Computed values

SrCuScTe3 (Cmcm) was studied in r2SCAN+rVV10 shifted to the HSE06 gap, where its refractive index at 589 nm (along a) equals 3.71, its refractive index at 589 nm (along b) equals 3.46 and its refractive index at 589 nm (along c) equals 4.23.

YRu2Ge3 (Cmcm) was studied in r2SCAN, where its colour CIELAB (L*) equals 73, its colour CIELAB (a*) equals -1, its colour CIELAB (b*) equals 0.00 and its colour CIELAB (C*) equals 1.

Within r2SCAN+rVV10, AgSnSeS (P4mm) is found to have an interband ε2 (0.5 eV) of 1.6, an interband ε2 (0.75 eV) of 7.6, an interband ε2 (1 eV) of 9.1, an interband ε2 (1.25 eV) of 2.5, an interband ε2 (1.5 eV) of 1.8 and an interband ε2 (2 eV) of 2.1.

La3SnSb2 (Immm) was studied in r2SCAN+rVV10, where its electrons per atom (filled shells, La 5d) equals 2.0, its electrons per atom (filled shells, La 4f) equals 0.1, its band centre from the Fermi level (filled shells, La 4f) equals -0.97 eV, its electrons per atom (filled shells, Sn 5s) equals 1.5, its band centre from the Fermi level (filled shells, Sn 5s) equals -6.36 eV and its electrons per atom (filled shells, Sn 5p) equals 3.0.

Within r2SCAN+rVV10, Gd3SiSe2 (Immm) is found to have a theoretical band gap of 0.00 eV.

Within r2SCAN, In2Te2Se (Cc) is found to have a r2SCAN gap without the coupling of 1.33 eV.

Sc2TiNi2 (Immm) was studied in r2SCAN, where its mean Bader charge (Sc) equals 1.45 e, its mean Bader charge (Ti) equals 0.62 e and its mean Bader charge (Ni) equals -1.77 e.

Within r2SCAN, Hf3InP (Cmcm) is found to have a unscreened plasma energy of free electrons of 3.47 eV, a least unscreened plasma energy over polarisations of 2.65 eV, a lowest plasmon of 17.40 eV, a sunlight absorbed by an opaque piece of 49 %, a daylight through a 10 nm film of 28 % and a width of hyperbolic range of 0.00 eV.

Within r2SCAN, AgIn3Sn (Fmmm) is found to have a states at the Fermi level per eV per atom of its element (Ag 4d) of 0.060, a states at the Fermi level per eV per atom of its element (In 5s) of 0.13, a states at the Fermi level per eV per atom of its element (In 5p) of 0.33, a states at the Fermi level per eV per atom of its element (Sn 5s) of 0.10 and a states at the Fermi level per eV per atom of its element (Sn 5p) of 0.38.

V2Si2O7 (P-1) was studied in r2SCAN+U shifted to the HSE06 gap, where its refractive index at long wavelengths equals 1.85, its electronic permittivity equals 3.41, its refractive index at 589 nm equals 1.88, its birefringence at long wavelengths equals 0.149, its birefringence at 589 nm equals 0.170 and its Abbe number equals 30.

Tl5Nb2S4Br9 (Immm) was studied in r2SCAN+rVV10, where its electron density of states mass equals 4.6 m_e, its effective density of conduction states at 300 K equals 2.5e+20 per cm³, its distance to the next conduction band equals 0.11 eV, its hole mass equals 2.6 m_e, its hole density of states mass equals 7.1 m_e and its effective density of valence states at 300 K equals 4.7e+20 per cm³.

Within r2SCAN+rVV10, Ta2VSe2S4 (R3m) is found to have a field gradient Vzz (V) of -5.42 ×10²¹ V/m², a field gradient's asymmetry (V) of 0.00, a quadrupole coupling size (V) of 6.82 MHz and a highest NQR line (V) of 1.46 MHz.

Within r2SCAN, Y2ScRh4Ge3 (P-4m2) is found to have an elastic constant (C11) of 185 GPa, an elastic constant (C12) of 123 GPa, an elastic constant (C13) of 111 GPa, an elastic constant (C33) of 206 GPa, an elastic constant (C44) of 24.6 GPa and an elastic constant (C66) of 78.7 GPa.

Within r2SCAN, Ti2VB2 (P4/mbm) is found to have a quadrupole coupling size (V) of 3.11 MHz, a highest NQR line (V) of 0.667 MHz, a field gradient Vzz (B) of 0.32 ×10²¹ V/m², a field gradient's asymmetry (B) of 0.08, a quadrupole coupling size (B) of 0.315 MHz and a highest NQR line (B) of 0.158 MHz.

SrRh3BAs (Cmcm) was studied in r2SCAN, where its interband ε2 (0.5 eV) equals 21, its interband ε2 (0.75 eV) equals 26, its interband ε2 (1 eV) equals 29, its interband ε2 (1.25 eV) equals 28, its interband ε2 (1.5 eV) equals 22 and its interband ε2 (2 eV) equals 19.

Within HSE06, Ca2CoNpO6 (P21/c) is found to have a theoretical band gap of 3.09 eV.

RhCu5Zn2 (Pbam) was studied in r2SCAN, where its field gradient Vzz (Rh) equals -5.22 ×10²¹ V/m², its field gradient's asymmetry (Rh) equals 0.44, its field gradient Vzz (Zn) equals 2.28 ×10²¹ V/m², its field gradient's asymmetry (Zn) equals 0.07, its quadrupole coupling size (Zn) equals 6.72 MHz and its highest NQR line (Zn) equals 2.01 MHz.

Fe3TiV2(PO4)6 (P1) was studied in r2SCAN+U, where its energy above hull equals 45 meV/atom and its density equals 3.41 g/cm³.

Within r2SCAN, Zr2Ni4Al3 (Cmce) is found to have a nearest neighbours (Ni–Al) of 2.37 Å and a nearest neighbours (Zr–Ni) of 2.73 Å.

NbMn2Pd9 (P4/mmm) was studied in r2SCAN, where its nearest neighbours (Mn–Pd) equals 2.73 Å, its nearest neighbours (Nb–Pd) equals 2.75 Å and its nearest neighbours (Pd–Pd) equals 2.75 Å.

ZrPdAgZn (F-43m) was studied in r2SCAN, where its shear modulus equals 18.5 GPa, its Young's modulus equals 53.1 GPa, its Poisson ratio equals 0.43, its density equals 9.07 g/cm³, its hydrostatic bulk modulus equals 136 GPa and its universal anisotropy index equals 0.63.

YTa3O9 (P21/m) was studied in HSE06, where its theoretical least direct gap equals 5.09 eV, its theoretical band gap with spin-orbit coupling equals 4.89 eV and its theoretical least direct gap with spin-orbit coupling equals 5.04 eV.

LaGdZr2O7 (Imma) was studied in r2SCAN shifted to the HSE06 gap, where its onset of direct absorption at 1 per μm equals 5.57 eV, its theoretical onset above band gap equals 0.48 eV, its onset of direct absorption at 10 per μm equals 6.15 eV, its direct absorption at 589 nm equals 0.00 per μm and its efficiency of an ideal solar cell 0.5 μm thick by direct absorption equals 0.0 %.

Sr3Bi2Te2S4 (R-3m) was studied in r2SCAN+rVV10, where its electron mass (in the ab plane) equals 0.18 m_e and its electron mass (along c) equals 3.1 m_e.

Within HSE06, KIrGe (P4/nmm) is found to have a theoretical band gap of 0.00 eV.

Within r2SCAN, Rb2Be2Si2O7 (Pnn2) is found to have a hole mass (along c) of 3.3 m_e, a hole mass (along a) of 3.5 m_e and a hole mass (along b) of 6.4 m_e.

Within r2SCAN+rVV10, K2Na3InCl6 (C2/m) is found to have an electron effective mass of 1.00 electron masses.

KBeCl3 (C2/m) was studied in r2SCAN+rVV10, where its distance to the next valence band equals 0.00 eV.

Within r2SCAN, Zr2RhCu (P21/m) is found to have a unscreened plasma energy of free electrons of 3.03 eV, a least unscreened plasma energy over polarisations of 2.86 eV, a lowest plasmon of 14.48 eV, a plasmonic quality −ε1/ε2 at 633 nm of 0.09, a sunlight absorbed by an opaque piece of 42 % and a daylight through a 10 nm film of 25 %.

Within r2SCAN, 57R-silicon carbide is found to have a shear modulus of 203 GPa, a Young's modulus of 469 GPa, a Poisson ratio of 0.16, a density of 3.22 g/cm³, a hydrostatic bulk modulus of 228 GPa and a universal anisotropy index of 0.11. When SiC (2H wurtzite, P63mc) is measured, the density is 3.2 g/cm³ (single crystal, X-ray density, X-ray diffraction). When SiC (phase not stated) is measured, the Poisson's ratio is 0.16 (ceramic, hot pressed). When SiC (zinc-blende (B3, 3C), F-43m) is measured, the bulk modulus is 221 GPa (powder, 300 K, in situ synchrotron XRD). When SiC (α, P63mc) is measured, the shear modulus is 178 GPa (ceramic, 298 K, sintered) and the Young's modulus is 410 GPa (ceramic, sintered).

Tb4Ni13C4 (Cmmm) was studied in r2SCAN, where its plasma frequency equals 2.06 eV, its rms Fermi velocity equals 2.02 ×10⁵ m/s, its resistivity times mean free path equals 26.2 ×10⁻¹⁶ Ω m², its lowest plasma frequency equals 1.84 eV, its highest plasma frequency equals 2.18 eV and its resistivity times mean free path along best axis equals 24.3 ×10⁻¹⁶ Ω m².

Within r2SCAN+rVV10 shifted to the HSE06 gap, C8H14N2O7S2 (P2/c) is found to have a refractive index at long wavelengths of 1.68, an electronic permittivity of 2.83, a refractive index at 589 nm of 1.71, a birefringence at long wavelengths of 0.132, a birefringence at 589 nm of 0.141 and a Abbe number of 31.